Calculated properties

| crystal | symmetry | theory | remark | formation energy [eV/atom] | lab value |
|---|---|---|---|---|---|
| TiWO4 | Cmmm, #65 | RPBE | doubtful: it includes the strain energy of another functional's geometry | -2.21 | - |
| Al8Cu4Y | I4/mmm, #139 | PBE | - | -0.32 | - |
| ZrCaO2Se | P4/mmm, #123 | PBE | - | -2.50 | - |
| MnCo2Fe3 | P4/mmm, #123 | PBE | - | 0.01 | - |
| Sr3HfSn2O9 | P4/mmm | r2SCAN | doubtful: it includes the strain energy of another functional's geometry | -2.89 | - |
| CsCl-type RuTi | - | PET-OMat-S (machine-learned potential) | - | -0.75 | formation enthalpy -154 kJ/mol, or -0.798 eV per atom (by calorimetry) |
| VTiZr2Si4 | Pmm2, #25 | r2SCAN+rVV10 | doubtful: it includes the strain energy of another functional's geometry | -0.54 | - |
| Hg3P2 | Pn-3m | PET-MAD-S 1.6 (machine-learned potential) | - | 0.51 | - |
| InGaAsSb | R3m | PBE | - | -0.21 | - |
| AlCu2Ag | Cmmm, #65 | PBEsol+D3 | doubtful: it includes the strain energy of another functional's geometry | -0.11 | - |
| SiSn | Cm, #8 | PBEsol | - | 0.13 | - |
| Nb4TaP5 | P-6m2, #187 | optB88-vdW | doubtful: it includes the strain energy of another functional's geometry | -0.96 | - |